- HfS$_{8}$Ti$_{2}$Zr [Cmm2, No. 35]: SevenNet-0+D3(BJ) (machine-learned potential) (remark: without LO-TO splitting) ω$_{max}$(Γ) 416 1/cm
- CuAu-ordered copper indium sulfide [P$\bar{4}$m2, No. 115]: PBE (remark: without LO-TO splitting) ω$_{max}$(Γ) 288 1/cm; vs measured: CuInS2 (I-42d): highest zone-centre phonon 328 cm⁻¹ (infrared spectroscopy)
- Br$_{6}$K$_{5}$Rb [C2/m, No. 12]: PBE+D3(BJ) (remark: without LO-TO splitting) ω$_{max}$(Γ) 146 1/cm
- CuI [P4/nmm]: PBE+D3(BJ) (remark: without LO-TO splitting) ω$_{max}$(Γ) 155 1/cm; vs measured: CuI (F-43m): highest zone-centre phonon 126 cm⁻¹ (300 K, inelastic neutron scattering)
- CrN$_{4}$NbW$_{2}$ [P3m1, No. 156]: PET-OMat-S (machine-learned potential) (remark: without LO-TO splitting) ω$_{max}$(Γ) 645 1/cm
- C$_{4}$Ge$_{4}$Si$_{7}$Sn [P3m1, No. 156]: SevenNet-0 (machine-learned potential) (remark: without LO-TO splitting) ω$_{max}$(Γ) 712 1/cm
- RuNi2Ga [Fm-3m]: PBEsol (remark: without LO-TO splitting) ω$_{max}$(Γ) 218 1/cm
- MgO$_{4}$SnZn$_{2}$ [Pm, No. 6]: MACE-MPA-0 (machine-learned potential) (remark: without LO-TO splitting) ω$_{max}$(Γ) 504 1/cm